Computed values

At the HSE level, orthorhombic barium gold phosphide (BaAu2P4) (space group Fddd) (at 4 GPa) shows a lattice constant a of 6.461 Å, a lattice constant b of 8.724 Å, a c-axis length of 21.19 Å, a ρ of 7.287 g/cm³, a mean nearest-neighbor separation of 2.385 Å and a shortest P nearest-neighbour distance of 2.184 Å. As measured, BaAu2P4 (Fddd) has a = 6.517, b = 8.867, c = 21.844 Å (293 K, diffraction, on the paper's own axes).
At the r²SCAN level, triclinic C24H56BiI9N4 (space group P-1) (-1.5% [010] uniaxial strain) (remark: doubtful: the cell isn't fully relaxed) shows a calculated band-gap energy of 2.26 eV. Experimentally, unstrained C24H56BiI9N4 (P-1) has an optical gap of 1.58 eV (absorption onset).
At the GGA-PBEsol level, tetragonal manganese iron zirconium germanide (MnFeZrGe2) (space group I-4m2) (+2% (110) biaxial strain) shows a N(E) within ~0.2 eV of E_F of 0.679 states/eV per atom, a spin polarization P close to the Fermi level of -23.81 %, a highest spin magnetic moment among all atomic sites of 2.397 Bohr magnetons, a total energy per atom referenced to zero strain of 10.57 meV per atom and a mean in-plane normal stress in the tension-positive convention of 5.652 GPa.
According to PET-MAD-S 1.6+D3(BJ) (machine-learned potential), tetragonal gallium hydride (Ga5H9) (space group I4mm) has an atomic volume of 17.2 Å³/atom.
At the HSE level, ilmenite-type ZnSnO3 (space group R-3) (-3% uniaxial strain along [0001]) shows a calculated direct band gap of 3.488 eV, a harmonic mean of the directional hole effective masses of 2.950 m_0, a total energy per atom referenced to zero strain of 6.396 meV per atom and an applied uniaxial stress (σ > 0 for tension) of -5.654 GPa. In experiments on unstrained ZnSnO3 (R-3), the band gap is 3.7 eV (powder, optical absorption).
According to MACE-MPA-0 (machine-learned potential), hexagonal vanadium manganese gallium carbide (VMnGaC) (space group P6_3mc) has a heat of formation of -0.34 eV atom⁻¹.
According to HSE, triclinic Sc2HfZr2Co2 intermetallic (space group P1) (uniaxially strained by +2% along [100], zero transverse strain) has a calculated band-gap energy of 0.00 eV.
According to r²SCAN, TaNb2Cr2N5 (space group Imm2) has an atomic volume of 10.1 Å³/atom.
According to WC, triclinic titanium tantalum molybdenum carbide (Ti2TaMoC3) (space group P-1) (ordering with P-1 symmetry, 80% of pairs unlike) has a calculated band-gap energy of 0.00 eV.
According to DFT-LDA, hexagonal ZrTe2 (zirconium ditelluride) (space group P6_3/mmc) (remark: doubtful: the average over energy may be far from the value at the Fermi level itself, and can even change the other way) has a N(E) within ~0.2 eV of E_F of 0.424 states/eV per atom.
At the HSE level, Ga4Se4TeS (space group C2/m) shows a calculated band-gap energy of 0.00 eV.
At the r²SCAN level, orthorhombic AgCNSe (space group Pnnm) (+1.2% (010) biaxial strain) shows a calculated direct band gap of 2.296 eV.